Q: What does r2SCAN meta-GGA give for Al2In3P5 (I-4m2, no. 119)?
A: The cell volume per atom is 23.5 Å^3/atom.

Task: estimate the DFT (PBEsol) result for Cd2MgSe4Zn (R3m, no. 160).
Answer: cell volume per atom 26.1 Å^3/atom

In experiments on unstrained La2O2Te (I4/mmm), the volume is 22.13 Å³/atom (diffraction).
Q: What does DFT (PBEsol) give for La2O2Te (I4/mmm, no. 139) (uniaxial [110] strain of +0.75%)?
A: The cell volume per atom is 21.7 Å^3/atom.

Q: What does PET-MAD-S 1.6+D3(BJ) (machine-learned potential) give for CdHgSe2 (Cm, no. 8)?
A: The cell volume per atom is 28.8 Å^3/atom.

Q: What does HISS give for AsCu3Se4 (I-42m, no. 121)?
A: The cell volume per atom is 21.4 Å^3/atom.

Task: estimate the PET-OMat-S (machine-learned potential) result for In6Al2N5As3 (Cm).
Answer: cell volume per atom 18.5 Å^3/atom

Task: estimate the DFT (PBEsol) result for C4CdHgN4S4 (I-4, no. 82) (uniaxial [100] strain of -1.5%) (remark: doubtful: the cell isn't fully relaxed).
Answer: cell volume per atom 21.3 Å^3/atom

Task: estimate the HSE06 hybrid DFT result for Ag2BaTe2 (I4/mmm, no. 139).
Answer: cell volume per atom 29.5 Å^3/atom

Q: What does r2SCAN meta-GGA give for Ga2InAsS3 (Cm)?
A: The cell volume per atom is 24.0 Å^3/atom.

When unstrained Ti2N (P42/mnm) is measured, the volume is 12.37 Å³/atom (diffraction).
Q: What does r2SCAN-L give for ε-Ti2N (P42/mnm) (-0.75% uniaxial strain along [110])?
A: The cell volume per atom is 12.3 Å^3/atom.

Task: estimate the MACE-MPA-0 (machine-learned potential) result for AgCd2Fe (P4/mmm, no. 123) (+2% isotropic strain within the (001) plane).
Answer: cell volume per atom 18.1 Å^3/atom

Task: estimate the optB88-vdW result for L1₂-ordered AgPd3 (-2.25% isotropic strain within the (001) plane).
Answer: cell volume per atom 15.5 Å^3/atom

When Al2BaO4 (P6322) is measured, the volume is 14.82 Å³/atom (diffraction).
Q: What does HSE06 hybrid DFT give for Al2BaO4 (P6322, no. 182)?
A: The cell volume per atom is 14.9 Å^3/atom.

In experiments on unstrained CSi (P63mc), the volume is 10.34 Å³/atom (diffraction).
Task: estimate the Tersoff (force field) result for wurtzite CSi (+0.8% isotropic strain within the (11-20) plane).
Answer: cell volume per atom 9.9 Å^3/atom

Q: What does HSE06 hybrid DFT give for Al3PAsSb (Cm) (at 1.5 GPa)?
A: The cell volume per atom is 23.5 Å^3/atom.

Q: What does DFT (PBEsol) give for TaAs (P-62m)?
A: The cell volume per atom is 19.5 Å^3/atom.

Task: estimate the PET-OMat-S (machine-learned potential) result for As7In8P (R3m, no. 160).
Answer: cell volume per atom 29.3 Å^3/atom

Q: What does HISS give for Hg3Y4Zn (P4/mmm, no. 123) (at p = 8 GPa)?
A: The cell volume per atom is 22.7 Å^3/atom.

When AlCuO2 (P63/mmc) is measured, the volume is 9.99 Å³/atom (diffraction).
Q: What does DFT (PBEsol) give for 2H-AlCuO2?
A: The cell volume per atom is 9.9 Å^3/atom.

Task: estimate the r2SCAN meta-GGA result for AuCl3K4 (Pm-3m, no. 221).
Answer: cell volume per atom 32.7 Å^3/atom

Task: estimate the MACE-MPA-0 (machine-learned potential) result for CaI4Tl2 (C2/m, no. 12) (at p = 3 GPa).
Answer: cell volume per atom 36.5 Å^3/atom

Q: What does r2SCAN+SOC give for AlCaGa2Zn (I-4m2, no. 119) (-1.5% isotropic strain within the (001) plane)?
A: The cell volume per atom is 18.6 Å^3/atom.

Task: estimate the PET-OMat-S (machine-learned potential) result for Er2In3La (P4/mmm, no. 123).
Answer: cell volume per atom 27.6 Å^3/atom

Task: estimate the r2SCAN meta-GGA result for AlGaN3Sc (P3m1, no. 156) (+0.75% isotropic strain within the (0001) plane).
Answer: cell volume per atom 9.8 Å^3/atom